orthorhombic AuSn8Sb (C222, orthorhombic), -2.4% biaxial strain parallel to (001) by r²SCAN => longest Au–X distance (X = first-shell neighbor) 2.939 angstrom, strain perpendicular to the (001) plane 3.212 %
tetragonal BaMn2Bi2 (I4/mmm, tetragonal), cell parameters taken from BaMn2Sb2 by PBEsol => near-Fermi-level density of states (DOS, window half-width ≈ 0.2 eV) 0.875 states/eV per atom, spin polarisation of the electronic states near the Fermi level -47.91 %, largest on-site spin moment 3.426 μ_B [measured: unstrained BaMn2Bi2 (ThCr2Si2-type, I4/mmm): ordered moment = 3.83 μB (single crystal, for Mn, 4 K, single-crystal neutron diffraction)]
rhombohedral In2PSb (R3m, rhombohedral) by PET-OMAD-S (machine-learned potential) => E_f -0.09 eV per atom
orthorhombic Cd2SeS (Pmn2_1, orthorhombic), +1.5% biaxial strain parallel to (001) by r²SCAN => average electron effective mass 0.12 m0
orthorhombic Ga4PAs3 (Amm2, orthorhombic) by GFN1-xTB (tight binding) => bulk elastic modulus 60 GPa
hexagonal SbB5P6 (P-62m, hexagonal), at a pressure of 2 GPa by PBE+D3(BJ) => calculated band gap 0.00 eV
rhombohedral Ru3NiSi4 (R3, rhombohedral), cell parameters taken from Co3NiSi4 by LAK => calculated band gap 0.00 eV
monoclinic SiO2 (C2, monoclinic), -2% biaxial strain parallel to (001) by LDA => calculated minimum direct band gap 6.691 eV [measured: unstrained SiO2 (P42/mnm): optical gap = 8.75 eV (single crystal, 290 K, optical absorption threshold)]
trigonal GaNbCGe (P3m1, trigonal) by MACE-MPA-0 (machine-learned potential) => Hill shear modulus 16.93 GPa, Young's modulus (Voigt–Reuss–Hill average) 46.92 GPa, elastic constant C11 92.96 GPa, elastic constant C12 68.54 GPa, elastic constant C13 45.10 GPa, elastic constant C33 113.2 GPa
MoSi2-type Zr2Pd (I4/mmm) by PET-OMat-S (machine-learned potential) => V/N 20.1 Å^3/atom [measured: volume = 19.87 Å³/atom (diffraction)]
trigonal Sn4S7Se (P3m1, trigonal), +1.2% biaxial strain parallel to (0001) by PBE+D3(BJ) => strain perpendicular to the (0001) plane -1.156 %
Au2WS4 (P-42m), -3% uniaxial strain along [110] by PBE+D3(BJ) => strain energy Es 3.080 meV/atom, tension-positive uniaxial stress -1.313 GPa